{"compound": "BeNi2O5", "space_group": "P3m1", "method": "r2SCAN+rVV10", "K0 [GPa]": 96}
{"compound": "LaLuSe2", "space_group": "R-3m, #166", "method": "r2SCAN", "K0 [GPa]": 79}
{"compound": "KAuBr2", "space_group": "I4/mcm, #140", "method": "r2SCAN+rVV10", "K0 [GPa]": 17}
{"compound": "CsAgCdS2", "space_group": "Cmme, #67", "method": "r2SCAN+rVV10", "K0 [GPa]": 25}
{"compound": "Y2CuGe6", "space_group": "Amm2, #38", "method": "r2SCAN", "K0 [GPa]": 89}
{"compound": "tetragonal CsPb2Br5", "space_group": "I4/mcm, #140", "method": "r2SCAN+rVV10", "K0 [GPa]": 19, "experiment": "bulk modulus = 11.5 GPa (tetragonal layered, high-pressure diffraction)"}
{"compound": "KAuTe", "space_group": "P63/mmc, #194", "method": "r2SCAN+rVV10", "K0 [GPa]": 34}
{"compound": "Au2PdSn", "space_group": "Pmmn", "method": "r2SCAN", "K0 [GPa]": 135}
{"compound": "LaOsN3", "space_group": "R-3c, #167", "method": "r2SCAN", "K0 [GPa]": 260}
{"compound": "NdIrSi3", "space_group": "I4mm, #107", "method": "r2SCAN", "K0 [GPa]": 135}
{"compound": "β′-AgZn", "method": "r2SCAN", "K0 [GPa]": 109}
{"compound": "CrReO4F2", "space_group": "P1, #1", "method": "r2SCAN+U", "K0 [GPa]": 42}